PBE0@PBE gives CsAuC<sub>2</sub>N<sub>2</sub> (R-3) a calculated minimum direct band gap of 5.505 eV.
r2SCAN meta-GGA predicts that La<sub>3</sub>YO<sub>6</sub> (Cm) has a calculated minimum direct band gap of 4.375 eV.
HSE03 gives Y<sub>3</sub>Sc<sub>5</sub>N<sub>8</sub> (Cmm2) a calculated minimum direct band gap of 0.710 eV.
r2SCAN meta-GGA predicts that CuNbO<sub>2</sub>S (Cc) has a calculated minimum direct band gap of 0.553 eV.
GW (G0W0 from PBE) predicts that GeSiO<sub>4</sub> (Cmmm) ((001) plane strained biaxially by -1.5%) has a calculated minimum direct band gap of 5.187 eV.
DFT (PBEsol) gives Y<sub>3</sub>GaO<sub>6</sub> (Cmc2<sub>1</sub>) (-0.5% axial strain in the [001] direction) a calculated minimum direct band gap of 3.837 eV. Experimentally, unstrained Y3GaO6 (Cmc21) has a band gap of 5.49 eV (powder, UV-visible absorption).
HSE06@PBE predicts that AuAlCl<sub>4</sub> (C2/m) has a calculated minimum direct band gap of 3.141 eV.
GW (G0W0 from PBE) gives La<sub>2</sub>AsF<sub>2</sub>Cl (P4mm) a calculated minimum direct band gap of 0.827 eV.
DFT (PBE) gives Sc2AlN3 (I4/mmm) (+2.4% biaxial strain in the (110) plane) a calculated minimum direct band gap of 0.476 eV.
r2SCAN meta-GGA gives Zr<sub>4</sub>TiO<sub>10</sub> (R-3m) a calculated minimum direct band gap of 2.535 eV.
PBE+U gives ScZnInO<sub>4</sub> (R3m) (applied [0001]–[11-20] shear of +3%) a calculated minimum direct band gap of 2.216 eV.
HSE06@PBE gives omeiite (OsAs<sub>2</sub>) (Pnnm) ((010) plane strained biaxially by +1%) a calculated minimum direct band gap of 1.508 eV.